Computed values

Ta2IrC (R-3m) by r2SCAN → V/N 14 Å3/atom
BaPbAl4O8 (P21) by r2SCAN → V/N 14 Å3/atom
NaSiB6 (Cmce) by r2SCAN+rVV10 → V/N 9 Å3/atom
ScIn2Ga3O9 (P63cm) by r2SCAN → V/N 11 Å3/atom
Ba4ZrTi2SnO12 (P63mc) by HSE06 → V/N 14 Å3/atom
HgAl2GeSb4 (I-42m) by r2SCAN → V/N 30 Å3/atom
Ti2Ta2O9 (Cmcm) by r2SCAN → V/N 13 Å3/atom
AgVP2Se6 (P1) by r2SCAN+rVV10 → V/N 24 Å3/atom [experimental value: AgVP2Se6 (C2): volume = 23.35 Å³/atom (diffraction)]
MgIn4N5 (I-4) by r2SCAN+rVV10 → V/N 15 Å3/atom
LiAuGe2Cl6 (R-3) by r2SCAN → V/N 33 Å3/atom
Sc2TiN3 (Immm) by PBEsol → V/N 10 Å3/atom
VBO4 (P-43n) by r2SCAN → V/N 18 Å3/atom
stannite Ag2ZnSiSe4 by r2SCAN → V/N 24 Å3/atom
ZnBe4O5 (P21) by r2SCAN → V/N 8 Å3/atom
PbBi8Se (Imm2) by r2SCAN+rVV10 → V/N 34 Å3/atom
CaMgCd2Te4 (Pmn21) by HSE06 → V/N 37 Å3/atom